[PBEsol0] Na4 O3 Pb1 in Cc: calculated smallest direct gap = 3.877 eV
[DFT-PBEsol] As2 Ga2 In1 Sb1 in P3m1, +1.5% isotropic strain within the (0001) plane: lattice constant a = 4.281 Å, lattice constant c = 10.26 Å, density = 5.363 g/cm³, mean distance to the nearest neighbour = 2.555 Å, shortest distance from As to its first shell of neighbours = 2.461 Å, longest distance from As to its first shell of neighbours = 2.638 Å
[DFT-PBE] ordered Sn0.75Si0.25C in P-43m, +1.2% isotropic strain within the (001) plane: volume = 14.9 Å³ per atom
[PBE+D3(BJ)] Cd1 P1 Te3 in C2/m: mean electron mass = 0.34 electron masses
[rev-vdW-DF2] Cr1 S1 Se1 in P3m1: density of states within about 0.2 eV of the Fermi level = 0.580 states/eV per atom, mean Fermi velocity = 3.283 10⁵ m/s, spin polarisation near the Fermi level = 76.10 %, largest spin moment on one atom = 2.361 μB
[DFT-PBE] Ge1 Se3 Sn2 in P-3m1, -0.75% isotropic strain within the (0001) plane: energy relative to the unstrained cell = 0.805 meV/atom, mean in-plane stress, positive in tension = -0.631 GPa
[DFT-PBE] fcc Ni, magnetic ordering: ferromagnetic: density of states within about 0.4 eV of the Fermi level = 1.490 states/eV per atom, spin polarisation near the Fermi level = -66.58 %, largest spin moment on one atom = 0.664 μB, Drude plasma energy (mean over directions) = 7.230 eV, resistivity times mean free path, ρλ (mean over directions) = 4.003 10⁻¹⁶ Ω m² [experimental value: Ni (Fm-3m): ordered moment 0.62 μB (for Ni, neutron scattering), plasma energy 4.88 eV (Drude fit by eye to infrared optical constants), product of resistivity and mean free path 18.3 10⁻¹⁶ Ω m² (film, 295 K, by Fuchs' model, Fuchs-Sondheimer fit of resistivity against thickness)]
[DFT-PBE] LiTi3O4 in Cmmm, at 20 GPa: density of states within about 0.2 eV of the Fermi level = 0.393 states/eV per atom
[DFT-PBEsol] B2 LaHg: density = 9.900 g/cm³, mean distance to the nearest neighbour = 3.332 Å, lattice constant a = 3.847 Å, mean distance from the Hg site to its 8 nearest neighbours = 3.332 Å [experimental value: a = 3.864 Å (CsCl type)]
[DFT-PBEsol] 4H-SiC, initial space group P63mc, form 2: calculated smallest direct gap = 3.244 eV [experimental value: SiC (3C, F-43m): smallest direct gap 6.0 eV (298 K)]
[CHGNet 0.3.0 (machine-learned potential)] kesterite MgCu2SnS4, +0.75% uniaxial deformation along [001]: volume = 21.0 Å³ per atom
[GW (G0W0@PBE)] Mo1 S1 Se1 in P-6m2, shear strain of +4.5% between the [11-20] and [1-100] directions: calculated band gap = 1.11 eV [experimental value: Mo1 S1 Se1 (Janus 1H monolayer, P3m1): optical gap 1.75 eV (monolayer, 77 K, photoluminescence)]
[Stillinger-Weber (force field)] Hg2 S6 Te1 Zn5 in R3m, +2% isotropic strain within the (0001) plane: energy relative to the unstrained cell = 9.263 meV/atom, mean in-plane stress, positive in tension = 3.203 GPa
[DFT-PBEsol] InGaS3 in R32, -0.8% biaxial strain in the (0001) plane: strain normal to the (0001) plane = 0.654 %
[DFT-PBEsol] ordered Hf0.75Ti0.25S2, 2D sheet, biaxially strained in plane by +2%: ionization potential = 6.30 eV
[DFT-PBE] ScGa3O6 in Cm: density = 5.249 g/cm³, mean distance to the nearest neighbour = 1.935 Å, lattice constant a = 11.35 Å, lattice constant b = 3.107 Å, lattice constant c = 6.541 Å, β of the conventional cell = 106.1 °
[DFT-PBE] Sc1 Ta1 V1 Zr1 in Pmm2, +2.25% isotropic strain within the (001) plane: density of states within about 0.2 eV of the Fermi level = 1.204 states/eV per atom, mean Fermi velocity = 2.865 10⁵ m/s, energy relative to the unstrained cell = 10.51 meV/atom, mean in-plane stress, positive in tension = 3.717 GPa
[DFT-PBE] Au1 Li1 Te1 in Fddd: calculated band gap = 1.25 eV
[DFT-PBEsol] Se4 Sn1 Zr1 in Cmmm, at 6 GPa: density of states within about 0.2 eV of the Fermi level = 0.162 states/eV per atom
[SevenNet-l3i5 (machine-learned potential)] B20-type MnGe: energy of formation = -0.16 eV per atom
[DFT-PBEsol] ordered Mg0.25Zn0.75O in Pmm2: lattice constant a = 3.236 Å, lattice constant b = 6.451 Å, lattice constant c = 4.539 Å, density = 4.985 g/cm³, mean distance to the nearest neighbour = 1.970 Å, shortest distance from O to its first shell of neighbours = 1.961 Å
[MACE-MPA-0 (machine-learned potential)] Ag1 In1 Sb2 in P-6m2: volume = 27.2 Å³ per atom
[DFT (LDA)] NaH in Fm-3m, +1% biaxial strain in the (001) plane: energy relative to the unstrained cell = 0.442 meV/atom, mean in-plane stress, positive in tension = 0.594 GPa
[DFT (r2SCAN)] Co6 Ta1 W1 in P4/mmm, constrained to the TaWRu6 lattice: mean distance to the nearest neighbour = 2.700 Å, mean distance from the Co site to its 12 nearest neighbours = 2.729 Å